{"compound": "ThTi2O6", "space_group": "C2/m", "system": "+3% uniaxial strain along [001], other dimensions held", "method": "GGA-PBEsol", "directionally averaged hole effective mass (harmonic mean) [m_0]": 1.376, "E_strained − E_unstrained [meV per atom]": 9.243, "uniaxial stress (tension positive) [GPa]": 7.445}
{"compound": "NbOI2", "system": "sheet", "method": "GGA-PBEsol", "remark": "doubtful", "directionally averaged hole effective mass (harmonic mean) [m_0]": 1.932}
{"compound": "Na2HCl", "space_group": "R-3m, No. 166", "method": "r2SCAN+D3(BJ)", "directionally averaged hole effective mass (harmonic mean) [m_0]": 2.178}
{"compound": "VReS4", "system": "sheet, +2% biaxial strain in its plane", "method": "AM05", "directionally averaged hole effective mass (harmonic mean) [m_0]": 2.148, "E_strained − E_unstrained [meV per atom]": 11.07, "mean in-plane stress (σxx + σyy)/2 (negative in compression) [N/m]": 3.083}
{"compound": "WMoS3Te", "space_group": "P3m1", "system": "-1.5% biaxial strain in the (0001) plane", "method": "PBE+D3(BJ)", "directionally averaged hole effective mass (harmonic mean) [m_0]": 1.007, "E_strained − E_unstrained [meV per atom]": 7.324, "mean biaxial stress (tension positive) [GPa]": -4.114}
{"compound": "ordered Ga0.5Al0.5Sb", "space_group": "Cm, No. 8", "system": "uniaxially strained by +3.6% along [100]", "method": "GGA-PBE", "directionally averaged hole effective mass (harmonic mean) [m_0]": 0.097}
{"compound": "SnSi3O8", "space_group": "P3", "system": "at 1.5 GPa", "method": "GGA-PBEsol", "directionally averaged hole effective mass (harmonic mean) [m_0]": 2.298}
{"compound": "Cd2Mg6S5Se3", "space_group": "P3m1, No. 156", "method": "GGA-PBEsol", "directionally averaged hole effective mass (harmonic mean) [m_0]": 0.432}
{"compound": "AlB3N4", "space_group": "P-6m2, No. 187", "method": "LDA", "directionally averaged hole effective mass (harmonic mean) [m_0]": 1.207}
{"compound": "Zn2SnGeO6", "space_group": "R3, No. 146", "method": "GGA-PBE", "remark": "doubtful", "directionally averaged hole effective mass (harmonic mean) [m_0]": 2.460}
{"compound": "ordered In0.5Al0.5Se", "space_group": "Cm, No. 8", "system": "uniaxially strained by -2% along [100]", "method": "PBE+D3(BJ)", "directionally averaged hole effective mass (harmonic mean) [m_0]": 0.362, "E_strained − E_unstrained [meV per atom]": 1.860, "uniaxial stress (tension positive) [GPa]": -1.167}
{"compound": "magnesium cadmium lead oxide MgCdPb2O4", "space_group": "I4mm, No. 107", "system": "under biaxial strain of -0.8% in the (001) plane", "method": "rVV10", "remark": "doubtful: the gap is so narrow that the bands may be inverted", "directionally averaged hole effective mass (harmonic mean) [m_0]": 1.187}
{"compound": "Sn3PtS7Se", "space_group": "R3m, No. 160", "method": "GGA-PBE", "directionally averaged hole effective mass (harmonic mean) [m_0]": 0.852}
{"compound": "Pb3SeO6", "space_group": "Cmcm", "system": "at 3 GPa", "method": "rVV10", "remark": "doubtful", "directionally averaged hole effective mass (harmonic mean) [m_0]": 1.662}
{"compound": "indium gallium oxide InGaO3", "space_group": "R-3, No. 148", "system": "biaxially strained by +2.4% in the (0001) plane, cell otherwise fixed", "method": "GLLB-SC", "directionally averaged hole effective mass (harmonic mean) [m_0]": 2.898}
{"compound": "BaCaHfZrO6", "space_group": "I-4", "system": "+0.5% biaxial strain in the (100) plane", "method": "r²SCAN", "remark": "doubtful", "directionally averaged hole effective mass (harmonic mean) [m_0]": 1.370}
{"compound": "GeSi2O6", "space_group": "C2", "system": "+1% biaxial strain in the (100) plane", "method": "r²SCAN", "remark": "doubtful", "directionally averaged hole effective mass (harmonic mean) [m_0]": 3.663}
{"compound": "MgSO4", "space_group": "Cmcm", "system": "-2.25% uniaxial strain along [010]", "method": "GGA-PBEsol", "remark": "doubtful", "directionally averaged hole effective mass (harmonic mean) [m_0]": 2.042}
{"compound": "BiGaS2Te", "space_group": "Imm2", "method": "mBJ", "directionally averaged hole effective mass (harmonic mean) [m_0]": 1.643}
{"compound": "Ag2PbGeTe4", "space_group": "Ama2, No. 40", "system": "under biaxial strain of -2.4% in the (001) plane", "method": "AM05", "directionally averaged hole effective mass (harmonic mean) [m_0]": 0.180, "E_strained − E_unstrained [meV per atom]": 4.500, "mean biaxial stress (tension positive) [GPa]": -0.959}
{"compound": "CsCl-type CsBr", "system": "at a pressure of 1 GPa", "method": "PBE+D3(BJ)", "remark": "doubtful", "directionally averaged hole effective mass (harmonic mean) [m_0]": 1.045}
{"compound": "HfGeTi2O8", "space_group": "Pmm2, No. 25", "system": "under biaxial strain of -3% in the (001) plane", "method": "SCAN", "directionally averaged hole effective mass (harmonic mean) [m_0]": 2.338}
{"compound": "scheelite-type NaLaW2O8", "space_group": "I-4, No. 82", "system": "uniaxially strained by +2% along [001]", "method": "GGA-PBE", "directionally averaged hole effective mass (harmonic mean) [m_0]": 2.580, "E_strained − E_unstrained [meV per atom]": 1.008, "uniaxial stress (tension positive) [GPa]": 1.477}
{"compound": "monoclinic ZrO2", "space_group": "P2_1/c, No. 14", "system": "strained +1.2% in shear between [010] and [001]", "method": "GGA-PBEsol", "remark": "doubtful: the differences between the cells may be largely numerical noise or rounding", "directionally averaged hole effective mass (harmonic mean) [m_0]": 2.381}
{"compound": "wurtzite ZnS", "method": "GGA-PBEsol", "directionally averaged hole effective mass (harmonic mean) [m_0]": 0.439, "experiment": "hole mass = 0.49 m_e (in the basal plane, top)"}
{"compound": "rubidium lithium vanadium sulfide Rb2LiVS4", "space_group": "Fddd, No. 70", "method": "GGA-PBEsol", "directionally averaged hole effective mass (harmonic mean) [m_0]": 1.884}
{"compound": "ordered Mg0.8Cd0.2S", "space_group": "I-4m2, No. 119", "method": "GGA-PBE", "directionally averaged hole effective mass (harmonic mean) [m_0]": 0.771}
{"compound": "Ba2ZrGeO6", "space_group": "Amm2, No. 38", "method": "r2SCAN+rVV10", "directionally averaged hole effective mass (harmonic mean) [m_0]": 1.519, "VRH shear modulus G [GPa]": 83.46, "E_Hill [GPa]": 206.2, "Poisson's ratio from the Hill-averaged bulk and shear moduli": 0.235, "longitudinal wave velocity of the polycrystalline aggregate [km/s]": 6.100}
{"compound": "SbNb2PO10", "space_group": "Pm, No. 6", "method": "GGA-PBE", "remark": "doubtful", "directionally averaged hole effective mass (harmonic mean) [m_0]": 5.459}
{"compound": "MgSn2O3", "system": "sheet", "method": "GGA-PBE", "remark": "doubtful", "directionally averaged hole effective mass (harmonic mean) [m_0]": 7.130}
{"compound": "ordered Mg0.2Zn0.8O", "space_group": "P3m1, No. 156", "method": "GGA-PBEsol", "directionally averaged hole effective mass (harmonic mean) [m_0]": 0.655}
{"compound": "cadmium beryllium nitride CdBe2N2", "space_group": "P-3m1, No. 164", "method": "WC", "directionally averaged hole effective mass (harmonic mean) [m_0]": 0.656}